Q: What does BEEF-vdW give for BaZnF4 (Cmc21)?
A: The formation energy from the elements is -3.25 eV per atom.

Task: estimate the DFT (LDA) result for fluorite CaF2 (remark: without LO-TO splitting).
Answer: top zone-centre optical mode 339 cm-1
In the lab, it shows a highest zone-centre phonon of 320 cm⁻¹ (fluorite, Raman spectroscopy).

Task: estimate the r2SCAN+U, corrected for spin-orbit coupling result for BiMn2O5 (Pbam).
Answer: formation energy from the elements -1.75 eV per atom

Q: What does DFT-HSE06 give for Ca2Mg5Si8O22(OH)2 (C2/m)?
A: The static ε_r is 6.6.
As measured, it has a static permittivity of 8 (tremolite, 298 K).

Q: What does B3LYP give for Re2Al (I4/mmm)?
A: The formation energy from the elements is -0.36 eV per atom.

Task: estimate the MS2 result for Mg2GeSe4 (Pnma).
Answer: average volume per atom 23.8 A^3/atom

Q: What does MS2 give for VOCl (Pmmn)?
A: The spin moment per V atom is 1.48 μ_B.
Experiment gives VOCl (Pmmn) an ordered moment of 1.48 μB (orthorhombic, for V, 4 K).

Q: What does DFT (LDA) give for cubic RbBH4 (F-43m)?
A: The modulus of elasticity in shear (isotropic) is 10.2 GPa, the effective isotropic Young modulus Y is 26.0 GPa, the isotropic Poisson ratio ν is 0.275, the elastic tensor component C11 is 48.3 GPa, the elastic tensor component C12 is 4.7 GPa and the elastic tensor component C13 is 4.7 GPa.

Q: What does MS2 give for smithsonite (ZnCO3) (R-3c)?
A: The formation energy from the elements is -1.40 eV per atom.
As measured, ZnCO3 (R-3c) has a formation enthalpy of -812.78 kJ/mol (298.15 K).

Task: estimate the r2SCANh result for iridarsenite (IrAs2) (P21/c) (on the r2SCAN structure).
Answer: computed minimum vertical gap between the valence and conduction bands 1.62 eV

Q: What does DFT (LDA) give for YNiC2 (Amm2)?
A: The longitudinal sound speed c_l is 7.34 km s⁻¹, the transverse speed of sound is 4.25 km s⁻¹ and the θ_D is 617 K.
Experiment gives YNiC2 (Cm) a Debye temperature of 582 K (calorimetric, relaxation calorimetry).

Q: What does r2SCAN+D4 give for scheelite SrWO4 (I41/a)?
A: The computed minimum vertical gap between the valence and conduction bands is 4.97 eV.

Q: What does r2SCAN+D4 give for tetragonal Heusler Rh2FeSn?
A: The spin moment per Rh atom is 0.43 μ_B and the spin moment per Fe atom is 3.37 μ_B.

Q: What does B3LYP give for rock-salt BaS (Fm-3m)?
A: The modulus of elasticity in shear (isotropic) is 24.9 GPa, the effective isotropic Young modulus Y is 62.1 GPa, the isotropic Poisson ratio ν is 0.245, the elastic tensor component C11 is 85.5 GPa, the elastic tensor component C12 is 18.2 GPa and the elastic tensor component C13 is 18.2 GPa.

Task: estimate the DFT (LDA) result for Al2SiO4(OH)2 (Pnma).
Answer: average volume per atom 7.9 A^3/atom

Task: estimate the r2SCANh result for FeTe2O5Br (P21/c).
Answer: formation energy from the elements -1.18 eV per atom

Task: estimate the LAK result for MgO (Fm-3m).
Answer: TO(Γ) frequency 402 cm-1
Experimentally, it has a zone-centre TO phonon of 398 cm⁻¹ (300 K, absorption spectra).

Q: What does vdW-DF2 give for L21 Co2TiAl?
A: The spin moment per Co atom is 0.64 μ_B.
When Co2TiAl (Fm-3m) is measured, the ordered moment is 0.35 μB (for Co).

Task: estimate the revTPSS result for Mn2Mo3O8 (P63mc).
Answer: formation energy from the elements -1.79 eV per atom

Q: What does rVV10 give for cubic Laves phase GdFe2?
A: The spin moment per Gd atom is 7.27 μ_B and the spin moment per Fe atom is 1.91 μ_B.

Task: estimate the an optimally tuned hybrid with spin-orbit coupling result for cooperite (PtS) (on the r2SCAN structure).
Answer: computed band gap 1.35 eV
Experiment gives PtS (P42/mmc) a band gap of 0.64 eV (tetragonal, B17, polycrystal, thermal gap, p-type).

Task: estimate the DFT-PBEsol result for CrCl3 (C2/m).
Answer: computed minimum vertical gap between the valence and conduction bands 1.70 eV
In the lab, CrCl3 (C2/m) shows an optical gap of 3.1 eV (monoclinic layered, optical transmission).

Q: What does BEEF-vdW give for Co2Al5 (P63/mmc)?
A: The unit-cell edge length a is 7.675 Å and the c-axis length is 7.599 Å.
Experimentally, it has a = 7.671, c = 7.62 Å (hexagonal).

Task: estimate the DFT-r2SCAN result for gamma-Ag2WO4 (Fd-3m).
Answer: unit-cell edge length a 9.348 Å
Experiment gives Ag2WO4 (Fd-3m) a = 9.335 Å (powder X-ray diffraction).

Q: What does PBE0 give for TlAgSe2 (P-31m)?
A: The average volume per atom is 43.1 A^3/atom.
When it is measured, the volume is 28.01 Å³/atom (diffraction).

Task: estimate the DFT-r2SCAN result for NaV2O5 (Pmmn).
Answer: spin moment per V atom 0.36 μ_B

Q: What does PET-OMat (a learned potential that was trained on PBE), at its own relaxed structure and not DFT's give for HfAu2 (I4/mmm)?
A: The formation energy from the elements is -0.61 eV per atom.

Task: estimate the HSEsol result for orthorhombic Ag2CrO4.
Answer: computed band gap 2.67 eV
In the lab, Ag2CrO4 (Pnma) shows a band gap of 1.8 eV.

Q: What does r2SCAN+D4 give for chalcopyrite ZnGeAs2 (I-42d)?
A: The longitudinal sound speed c_l is 4.95 km s⁻¹, the transverse speed of sound is 2.88 km s⁻¹ and the θ_D is 336 K.
In experiments on it, the transverse speed of sound is 2.73 km/s and the Debye temperature is 263 K (from elastic constants).

Task: estimate the PBE0 result for half-Heusler HfPdSn (F-43m).
Answer: average volume per atom 21.0 A^3/atom
Experimentally, it has a volume of 20.83 Å³/atom (diffraction).

Q: What does revPBE give for magnetite (Fe3O4) (Fd-3m) (remark: without LO-TO splitting)?
A: The top zone-centre optical mode is 586 cm-1.
As measured, Fe3O4 (Fd-3m) has a highest zone-centre phonon of 668 cm⁻¹ (magnetite, single crystal, A1g, highest of the Raman-active modes, polarized Raman).

Q: What does HSE06+D3 give for tetragonal Fe2B?
A: The magnetization M is 1.66 μB/atom.
When it is measured, the saturation moment per atom is 1.27 μB (0 K, absolute saturation).